DFT results

Formula, Space group, System, observed, Method, Remark, Ionization potential (IP) [eV]
SrBiO2Cl(100), Cmcm, 11.4 Å film, -, DFT (PBEsol), -, 5.91
ferroelectric orthorhombic zirconium(IV) oxide(100), -, 7.9 Å film, -, DFT (r2SCAN), -, 7.60
wurtzite indium monophosphide(10-10), -, 10.9 Å film, InP (phase not stated): ionisation energy 5.69 eV (photothreshold), DFT (PBE), -, 5.16
TaVO5(100), Pmn21, 9.4 Å film, -, revPBE, -, 6.19
alpha-V2O5, Pmmn, "sheet, 2 layers", -, HSEsol, -, 9.92
B2 caesium hydride(110), -, 13.6 Å film, -, DFT (PBEsol), -, 2.85
iron arsenide sulfide (FeAsS), P21/c, "(010) surface plane, 14.0 Å film", -, DFT (r2SCAN), doubtful, 4.83
MgSnCS, R3m, "(11-20) surface, 3.8 Å film", -, DFT-LDA, -, 5.40
GeAsSe, -, two-dimensional structure, -, hybrid DFT (HSE06), -, 6.22
silver indium disulfide (AgInS2), P3m1, "(11-20) surface plane, 4.1 Å film", -, DFT-LDA, -, 6.02
3R-tungsten(IV) sulfide, -, "two-dimensional structure, 2 layers", "WS2 (R3m): ionisation energy 5.74 eV (film, 1 layer)", r²SCAN+rVV10, doubtful, 5.39
theta-aluminum(III) oxide(100), -, 5.7 Å film, -, revPBE+D3(BJ), -, 6.98
ordered MgSe0.25Te0.75(010), Cm, 9.0 Å film, -, DFT (PBE), -, 5.90
ordered Ga0.5Al0.5As(010), Cm, 8.0 Å film, -, DFT (PBEsol), -, 5.20
Pb8Se5S3, -, sheet, -, hybrid DFT (HSE06), doubtful, 7.09
hexagonal-diamond Ge, P63/mmc, "(10-10) surface, 13.9 Å film, hydrogen-capped", -, WC, -, 4.15
InGaS2, -, sheet, -, DFT (PBEsol), -, 6.39
ordered PbZr0.5Ti0.5O3(010), Amm2, 12.0 Å film, -, DFT (PBEsol), -, 5.48
TiSnS4, -, two-dimensional structure, -, r²SCAN+rVV10, -, 6.74
Mg3P2, P-3m1, "(11-20) surface, 12.4 Å film", -, DFT (PBE), -, 4.29
α-CsCl, Pm-3m, "(110) surface, 11.5 Å film", CsCl (Pm-3m): ionisation energy 7.71 eV (photoelectric threshold), HSE06@PBE, -, 6.43
Hg4ZnSe5, R3m, "(11-20) surface, 8.5 Å film", -, LAK, -, 5.59
ordered Hg0.5Zn0.5Se0.5Te0.5(11-20), R3m, 8.6 Å film, -, revPBE, -, 5.26
zirconium nitride bromide (ZrNBr), -, two-dimensional structure, -, WC, -, 6.34
Bi2ScSbSe2Te4, Pm, "two-dimensional structure, 1 layer", -, DFT-LDA, doubtful, 5.37
SrFCl(11-20), P63/mmc, 6.2 Å film, -, DFT (PBEsol), -, 6.20
GeSSe, -, sheet, -, DFT-LDA, doubtful, 6.24
chalcopyrite copper indium ditelluride(110), -, 6.7 Å film, -, PBEsol+D3, -, 4.85
BiSbSe3(100), Pnma, 5.8 Å film, -, DFT (r2SCAN), -, 5.60
CdZn4S5, R3m, "(11-20) surface, 7.7 Å film", -, RPBE, -, 6.06
ordered Mg0.5Cd0.5S0.5Se0.5(11-20), P3m1, 4.2 Å film, -, PBE+D3(BJ), -, 6.26
Zn3SSe2(100), Cmc21, 17.6 Å film, -, DFT (PBEsol), -, 5.80